Crystal & Symmetry & Functional & Result & measured \\
\hline
CuMg$_5$O$_6$ & C2 & r²SCAN+U & calculated minimum direct energy gap 1.41 eV & - \\
silver plumbite (Ag$_2$PbO$_2$) & C2/c & HSE06 & calculated minimum direct energy gap 2.83 eV; calculated fundamental gap including spin–orbit effects 2.39 eV; volumetric mass density 8.22 g/cm^3; ΔE vs. competing phases -16 meV/atom & - \\
InS & Pnnm & HSE06 & calculated minimum direct energy gap 2.55 eV; calculated fundamental gap including spin–orbit effects 2.20 eV & smallest direct gap = 2.44 eV (single crystal, 300 K, optical measurements), band gap = 2.07 eV (β, orthorhombic, indirect) \\
ZrSn$_2$O$_6$ & Cmmm & HSE06 & calculated minimum direct energy gap 3.56 eV & - \\
calcium orthovanadate (Ca$_3$V$_2$O$_8$) & C2/c & r²SCAN+U & calculated minimum direct energy gap 4.07 eV & Ca3V2O8 (R3c): optical gap = 3.55 eV (powder, UV-vis diffuse reflectance onset) \\
Mg$_4$TiN$_4$ & P$\bar{1}$ & r²SCANh & calculated minimum direct energy gap 3.01 eV; volumetric mass density 3.15 g/cm^3; ΔE vs. competing phases 35 meV/atom & - \\
RbTaN$_2$ & I$\bar{4}$2d & HSE06 & calculated minimum direct energy gap 3.47 eV & RbTaN2 (Pbca): band gap = 2.5 eV (powder, diffuse reflectance) \\
LiCd$_5$As$_3$Se & Ibca & HSE06 & calculated minimum direct energy gap 0.54 eV & - \\
MnFe$_3$O$_5$ & Cmcm & r²SCAN+U & calculated minimum direct energy gap 1.26 eV & - \\
Os$_4$Te$_3$Se$_5$ & Pm & HSE06 & calculated minimum direct energy gap 1.25 eV & - \\
LiNbMoO$_6$ & P$\bar{4}$2$_1$m & r²SCANh & calculated minimum direct energy gap 3.37 eV; volumetric mass density 4.84 g/cm^3 & - \\
GaAl$_3$As$_4$ & P6$_3$mc & HSE06 & calculated minimum direct energy gap 1.88 eV & Ga0.25Al0.75As (alloy, F-43m): smallest direct gap = 2.42 eV (300 K, Schottky barrier photoresponse) \\